Simulation summary

r²SCAN+U run on MgCoO2 (magnesium cobalt oxide) in P3m1, no. 156 finished: ΔE_f = -2.08 eV/atom
r2SCAN run on silver orthovanadate (Ag3VO4) in R3m, no. 160 finished: atomic volume = 14.8 Å³/atom; vs measured: Ag3VO4 (C2/c): volume = 14.58 Å³/atom (100 K, diffraction)
r2SCAN run on TaPt2B in P-1 finished: net magnetization = 0.00 μ_B/atom
r2SCAN run on Rb2SrBeH6 in P21/m finished: net magnetization = 0.00 μ_B/atom
r2SCAN run on LaTa5N4 (lanthanum tantalum nitride) in Pmmm, no. 47 finished: atomic volume = 13.7 Å³/atom
r2SCAN run on Y2ScZrO5N in P31m finished: atomic volume = 13.7 Å³/atom
r²SCAN+U run on Cu5MnO4 in P4/mmm finished: mass per unit volume = 5.61 g cm⁻³, E_compound − E_competing phases = 220 meV atom⁻¹, N(E_F) = 0.18 per eV per atom
r²SCAN+U run on MgMn5Ti(PO4)6 in P1, no. 1 finished: ΔE_f = -2.51 eV/atom
r2SCAN run on Fe4NiPd3 in I4/mmm finished: B_0 = 180 GPa
r2SCAN run on Hf3WN6 (hafnium tungsten nitride) in Ibca, no. 73 finished: calculated bandgap energy = 1.02 eV
r2SCAN run on CuAlSnGeAs4 in I-4, no. 82, no spin finished: ΔE_f = -0.21 eV/atom
HSE06 run on ZrTcO4 (zirconium technetium oxide) in I-4m2, no. 119 finished: calculated lowest direct bandgap = 2.99 eV
r2SCAN run on Ni7S16 in R-3 finished: calculated bandgap energy = 0.00 eV
r2SCAN run on Rh3F4 (rhodium fluoride) in P1, no. 1 finished: atomic volume = 12.1 Å³/atom
r2SCAN run on GdIn3O6 (gadolinium indium oxide) in Pc, no. 7 finished: mass per unit volume = 7.60 g cm⁻³, E_compound − E_competing phases = 34 meV atom⁻¹, cohesive energy per atom = 5.11 eV/atom
r2SCAN run on Hf3MoN6 (hafnium molybdenum nitride) in Pnma, no. 62 finished: atomic volume = 13.3 Å³/atom
r²SCAN+U run on Mg7Mo2O10 (magnesium molybdenum oxide) in C2, no. 5 finished: mass per unit volume = 4.43 g cm⁻³, E_compound − E_competing phases = 117 meV atom⁻¹
r2SCAN run on ScTa3 intermetallic in C2/m, no. 12 finished: atomic volume = 19.8 Å³/atom
r²SCAN+rVV10 run on AlNbMoO7 in P21/m finished: ΔE_f = -2.64 eV/atom
r2SCAN run on GeTcO4 in Cmmm, no. 65 finished: energy change from FM to the most stable non-FM ordering = -154.4 meV per magnetic atom
r2SCAN run on Sr3Cu2O4 in Cmcm finished: largest site-resolved magnetic moment = 0.46 μ_B, saturation magnetisation μ_0M_s = 0.00 T, absolute spin polarisation at the Fermi level = 0.00 %, energy change from FM to the most stable non-FM ordering = -78 meV per magnetic atom
r2SCAN run on CoFe2GeTe2 in R3m, no. 160 (remark: the magnetic order is undecided) finished: largest site-resolved magnetic moment = 2.99 μ_B, saturation magnetisation μ_0M_s = 0.00 T, absolute spin polarisation at the Fermi level = 0.00 %, energy change from FM to the most stable non-FM ordering = -3 meV per magnetic atom
r2SCAN run on Ra2RhO5 in Pnma finished: largest site-resolved magnetic moment = 1.13 μ_B, saturation magnetisation μ_0M_s = 0.00 T, energy change from FM to the most stable non-FM ordering = -24 meV per magnetic atom
r²SCAN+rVV10 run on NbRuWTe6 (niobium ruthenium tungsten telluride) in P-1, no. 2 finished: ΔE_f = -0.34 eV/atom